Calculated properties

1. Mg$_2$NiCu (space group Fm$\bar{3}$m), iron-on-copper substitution (Fe$_{\mathrm{Cu}}$), on 1 of 8 sublattice sites: optB88-vdW electronic density of states near the Fermi level (within about 0.4 eV) 0.535 states/eV per atom, spin polarization around the Fermi energy -20.41 %, net spin magnetization integrated over the cell 2.821 μ_B, highest spin magnetic moment among all atomic sites 2.574 μ_B
2. Nb$_2$VNi (space group Ama2): r2SCAN meta-GGA transverse wave speed c$_T$ in a polycrystalline solid 3.231 km s⁻¹, Debye temperature from elastic constants 435.8 K
3. NH4At (space group P-43m): PET-MAD-S 1.6 (machine-learned potential) (remark: without LO-TO splitting) maximum zone-center phonon frequency (no LO-TO splitting) 3291 cm⁻¹
4. Mg5NiO6 (space group C2/m), neutral Mg vacancy (site 1 of 3), 36-atom cell: optPBE-vdW net spin magnetization integrated over the cell 4 μ_B, highest spin magnetic moment among all atomic sites 1.218 μ_B
5. zirconium(IV) selenide (space group Pca2$_1$), (100) face, film 10.0 angstroms in thickness: rev-vdW-DF2 CBM depth below vacuum 3.56 eV [expt.: ZrSe2 (P-3m1): electron affinity = 5.02 eV ((001) face, photoemission threshold minus known band gap)]
6. SiSe (space group Cmc21): rVV10 orientationally averaged effective hole mass (harmonic average) 1.125 m₀
7. Zr6NbAu (space group C2/m), Ga substituting for Au, 1 in 4: r2SCAN meta-GGA (remark: doubtful) substitution energy E$_{sub}$ -0.31 eV
8. FeIn2O4 (space group I41/amd): HISS highest spin magnetic moment among all atomic sites 3.552 μ_B